Calculated properties

With PET-OMAD-S (machine-learned potential), we obtain for F8HgPb3 (#221) a K_0 of 80 GPa.
Calculations on Al2AsSb (P-4m2) with r2SCAN meta-GGA yield a mean atomic volume of 26.0 Å³/atom.
Calculations on Ga3Li (#221) with GGA-PBEsol yield an elastic stiffness coefficient c44 of 19.65 GPa, a VRH Poisson's ratio of 0.312, a longitudinal sound speed in the polycrystalline material of 3.900 km s⁻¹, an isotropic aggregate V_S of 2.040 km s⁻¹ and a Debye temperature from elastic wave velocities of 270.0 K.
With GGA-PBE, we obtain for alpha-titanium a wavenumber of the lowest-lying optical phonon at the Brillouin zone centre (negative if imaginary) of 129.8 cm-1.
In the lab, PtSiZr (Pnma) shows a volume of 16.17 Å³/atom (295 K, diffraction). Calculations on PtSiZr (#62) with DFT-LDA yield a mean atomic volume of 15.8 Å³/atom.
With r2SCAN+D3(BJ), we obtain for 2H-tin disulfide (#164) a mean atomic volume of 23.0 Å³/atom.
With GGA-PBEsol, we obtain for Nb3Ta (#225) a mean atomic volume of 17.5 Å³/atom.
With GGA-PBEsol, we obtain for vacancy-ordered double perovskite cesium platinum iodide a K_0 of 11 GPa.
Calculations on Heusler Au2HfIn with DFT-LDA yield an enthalpy of formation of -0.47 eV atom⁻¹.
Calculations on NbRuPtCu (P4mm) (on the lattice of NbRuPtAl) with r2SCAN meta-GGA yield a N(E) within ~0.2 eV of E_F of 0.693 states/eV per atom and an average v_F of 4.342 10⁵ m/s.
Calculations on FeAs2 (Pnnm) with DFT-LDA (remark: doubtful: the gap is so narrow that the bands may be inverted) yield a m_h* (harmonic average over directions) of 0.641 m₀.
Experimentally, Mg2GeO4 (spinel, Fd-3m) has an optical gap of 5.1 eV (film, spectroscopic ellipsometry). With DFT-LDA, we obtain for Mg2GeO4 (Fd-3m) (+2.25% biaxial strain in the (001) plane) a calculated VBM–CBM gap of 3.02 eV.